Simulation summary

LDA run on monoclinic SnPtSe4 [P2/m] (remark: doubtful: it includes the strain energy of another functional's geometry) finished: ΔHf = -0.38 eV per atom
GGA-PBE run on hexagonal Re2SSe3 [P-6m2] finished: electronic density of states near the Fermi level (within about 0.4 eV) = 0.695 states/eV per atom
RPBE run on HgMgSeTe [R3m] (remark: without LO-TO splitting) finished: ω_max(Γ) = 272 cm^-1
PET-OMAD-S (machine-learned potential) run on monoclinic Hg2Zn2SeTe3 [Pm] finished: ΔHf = -0.28 eV per atom
PBE+D3(BJ) run on hexagonal WMoS4 [P-6m2], +0.75% (0001) biaxial strain finished: ε⊥ (normal to the (0001) plane) = -0.242 %
PBE+U run on rhombohedral YBi3Cr4O14 [R-3m] finished: maximum local spin moment = 2.630 μ_B
GGA-PBEsol run on LuAl3O6 [R3] (remark: doubtful) finished: hole effective mass (harmonic mean over directions) = 2.332 m₀
GGA-PBE run on trigonal Co3Ni2Cu [P-3m1] finished: calculated band gap = 0.00 eV
EAM (force field) run on orthorhombic AlW2 [Fmmm] (remark: doubtful: it relaxed to a cell whose proportions differ from the given one's by over 8%) finished: atomic volume = 16.7 Å3/atom
GGA-PBEsol run on cubic Te [Pm-3m], +1.5% shear deformation between [110] and [001] finished: elastic strain energy = 0.006 meV/atom, shear stress = 0.053 GPa
GGA-PBEsol run on hexagonal NaLiTe2 [P6_3/mmc], +0.75% (0001) biaxial strain finished: cell length a = 4.811 angstrom, unit cell dimension c = 11.08 angstrom, mass per unit volume = 4.262 g/cm³, mean nearest-neighbor separation = 2.995 angstrom, shortest Li–neighbor distance in the first coordination shell = 3.079 angstrom, longest Li–neighbour distance in the first coordination sphere = 3.079 angstrom
PET-OMAD-S (machine-learned potential) run on Hf2TiNb3N6 [P3m1], -1.5% uniaxial strain along [11-20] finished: atomic volume = 10.5 Å3/atom
MACE-MPA-0 (machine-learned potential) run on orthorhombic SnGeSi2Se8 [Pmmm] finished: ΔHf = -0.04 eV per atom
r²SCAN run on orthorhombic Sr2La2Cr4O11 [Cmmm] finished: magnetization M = 0.00 μB/atom
LAK run on Sr2HfPbO6 [Fm-3m] finished: hole effective mass (harmonic mean over directions) = 1.300 m₀
PET-OMat-S (machine-learned potential) run on hexagonal Ru6Ge2Si [P-6] finished: stiffness matrix element C44 = 106.9 GPa
AM05 run on monoclinic GeSi2O6 [C2] (remark: doubtful) finished: hole effective mass (harmonic mean over directions) = 3.436 m₀
GGA-PBEsol run on RbAgO [I4/mmm] finished: calculated band gap = 1.48 eV
r²SCAN+rVV10 run on trigonal MoVS2Se2 [P3m1] (remark: doubtful: the average over energy may be far from the value at the Fermi level itself, and can even change the other way) finished: electronic density of states near the Fermi level (within about 0.2 eV) = 0.132 states/eV per atom, electron spin polarization in an energy window around EF = -47.98 %
GGA-PBE run on S [P3221] finished: wavenumber of the lowest-lying optical phonon at the Brillouin zone centre (negative if imaginary) = 57.24 cm^-1
WC run on hcp La, relaxed from hcp finished: compression modulus = 27 GPa; vs experiment: La (hexagonal, P63/mmc): bulk modulus 28 GPa
LDA run on rhombohedral Zn2AsBr [R3m], +0.75% strain applied along the [11-20] axis (remark: without LO-TO splitting) finished: ω_max(Γ) = 275 cm^-1
HSE06@PBE run on SrGeO3 [R32] finished: calculated lowest direct bandgap = 3.007 eV; vs experiment: SrGeO3 (cubic perovskite, Pm-3m): smallest direct gap 3.5 eV
GGA-PBEsol run on Ti3TaAl8 [Imm2], +2% biaxial strain in the (010) plane finished: longest Ta–neighbour distance in the first coordination sphere = 3.103 angstrom, ε⊥ (normal to the (010) plane) = -1.376 %
GGA-PBE run on B20 NiSi finished: electronic density of states near the Fermi level (within about 0.2 eV) = 0.350 states/eV per atom
rigid-ion Morse (force field) run on rhombohedral Mg2TiGeO6 [R3], -0.5% strain applied along the [0001] axis finished: elastic strain energy = 0.204 meV/atom, uniaxial stress (tension positive) = -1.278 GPa
LDA run on rhombohedral YAl3O6 [R3], -2.4% strain applied along the [0001] axis finished: cell length a = 5.003 angstrom, unit cell dimension c = 12.72 angstrom, mass per unit volume = 4.804 g/cm³, mean nearest-neighbor separation = 1.884 angstrom, shortest Y–neighbor distance in the first coordination shell = 2.126 angstrom, longest Y–neighbour distance in the first coordination sphere = 2.126 angstrom
GGA-PBEsol run on trigonal SrBa2F6 [P-3m1], +3.38% shear deformation between [0001] and [11-20] finished: mean nearest-neighbor separation = 2.551 angstrom, shortest F–neighbor distance in the first coordination shell = 2.464 angstrom, longest F–neighbour distance in the first coordination sphere = 3.107 angstrom
GGA-PBEsol run on La2MnAlO6 [P4/mmm], at 8 GPa finished: magnetization M = 0.34 μB/atom
PBEsol0 run on monoclinic SnSSe [C2/m], +1% strain applied along the [010] axis finished: calculated band gap = 1.86 eV; vs experiment: SnSSe (alloy, P-3m1): band gap 1.59 eV (nanostructure, diffuse reflectance)
PET-OMAD-S (machine-learned potential) run on trigonal Hg2AsBr [P3m1] (remark: without LO-TO splitting) finished: ω_max(Γ) = 129 cm^-1
PBE+D3(BJ)-ATM run on tetragonal NbP [I4_1md] finished: Hill shear modulus = 109.8 GPa, Young's modulus (Voigt–Reuss–Hill average) = 278.5 GPa, stiffness matrix element C11 = 345.6 GPa, stiffness matrix element C12 = 170.8 GPa, stiffness matrix element C13 = 129.9 GPa, stiffness matrix element C33 = 274.3 GPa; vs experiment: C11 350 GPa (tetragonal non-centrosymmetric, single crystal, 77 K, ultrasound pulse-echo), C33 280 GPa (tetragonal, 1.8 K, ultrasound pulse-echo with density)